DFT results

orthorhombic MnBi$_{2}$ (Pnnm) by vdW-DF2 (remark: not the ground state; doubtful: it relaxed to a cell whose proportions differ from the given one's by over 8%) → net magnetic moment μ 1.1 Bohr magnetons per atom
rhombohedral MgZnO$_{2}$ (R3m), uniaxially strained by -3% along [11$\bar{2}$0] by DD-RSH-CAM → calculated smallest direct gap 4.950 eV [lab value: MgZnO2 (alloy, P63mc): band gap = 4.5 eV (film)]
K2PtS2 (Immm) by r2SCAN+SOC → cell volume per atom 24 Å^3/atom [lab value: volume = 23.82 Å³/atom (diffraction)]
tetragonal BaCa$_{3}$H$_{4}$N$_{4}$ (I4mm) by PBEsol+D3 → CBM effective mass 0.31 m_e
tetragonal TaMoN (P4/nmm) by DFT (PBEsol) → formation energy -0.9 eV per atom
Sn2PbGeSe8 (P2/m), +4.5% shear strain between [100] and [010] by HSE03 → calculated bandgap energy 0.0 eV
Mg6Zn2N (P4/mmm) by hybrid DFT (HSE06) → cell volume per atom 18 Å^3/atom
tetragonal Pb$_{2}$Fe$_{2}$OS$_{2}$F$_{2}$ (I4/mmm), at 2 gigapascals by PET-OMat-S (machine-learned potential) → lowest Γ-point phonon frequency excluding acoustic modes (imaginary reported as negative) 43.04 1/cm
SrAgZnAl2 (Imm2) by PET-MAD-S 1.6 (machine-learned potential) → cell volume per atom 21 Å^3/atom
ZrGeO4 (I41/a), +3% biaxial strain in the (001) plane by hybrid DFT (HSE06) → calculated bandgap energy 5.3 eV
rhombohedral CsYSe$_{2}$ (R$\bar{3}$m) by r2SCAN-L → calculated bandgap energy 2.1 eV
trigonal CsKZn$_{2}$P$_{2}$ (P$\bar{3}$m1) by DFT (r2SCAN) → density 3.846 g/cm3, mean distance to the closest neighbouring atom 2.772 Å, a-axis length 4.078 Å, unit-cell parameter c 10.93 Å, mean bond length between the K site and its 12 nearest neighbours 3.462 Å
orthorhombic Al$_{4}$N$_{3}$Sb (Pmm2) by DFT (r2SCAN) → cell volume per atom 13 Å^3/atom
Cs2GeCl5I (I4mm) by PET-OMAD-S (machine-learned potential) → formation energy -1.4 eV per atom
monoclinic K$_{2}$ThSnSe$_{4}$ (P2/m) by DFT (PBEsol) → relative permittivity ε$_{r}$ (electronic contribution, averaged over directions) 6.876, directionally averaged long-wavelength refractive index 2.622
rhombohedral RbLaSe$_{2}$ (R$\bar{3}$m) by DFT (PBEsol) (remark: without LO-TO splitting) → highest optical phonon frequency at Γ 164 1/cm
hexagonal SrCaNCl (P6$_{3}$mc) by DFT (r2SCAN) → total (electronic + ionic) dielectric constant 13
orthorhombic Zn$_{4}$SSe$_{2}$Te (Amm2) by DFT-LDA → CBM effective mass 0.10 m_e
orthorhombic ZrAgInAl (Pmmm) by PET-MAD-S 1.6 (machine-learned potential) → formation energy -0.3 eV per atom
tetragonal oxygen (P4$_{2}$/mnm), at 3 gigapascals by DFT-LDA → largest single-site spin moment (m$_{max}$) 0.547 μB
rhombohedral Cd$_{5}$SSe$_{3}$Te (R3m) by PET-MAD-S 1.6 (machine-learned potential) → incompressibility 47 GPa
orthorhombic Ta$_{2}$Nb$_{2}$AsN$_{3}$ (Pmm2) by DFT (r2SCAN) → lowest Γ-point phonon frequency excluding acoustic modes (imaginary reported as negative) 83.62 1/cm
trigonal TaNbSiC$_{3}$ (P3m1) by hybrid DFT (HSE06) → cell volume per atom 13 Å^3/atom
cubic VPt$_{3}$ (Pm$\bar{3}$m) by BEEF-vdW → density of states N(E) averaged over approximately E$_{F}$ ± 0.2 eV 1.172 states/eV per atom, Fermi velocity averaged over the Fermi surface 2.464 10⁵ m/s, spin polarization P close to the Fermi level 72.01 %, largest single-site spin moment (m$_{max}$) 1.487 μB [lab value: VPt3 (phase not stated): ordered moment = 1 μB (for V, 1.7 K, atomically ordered)]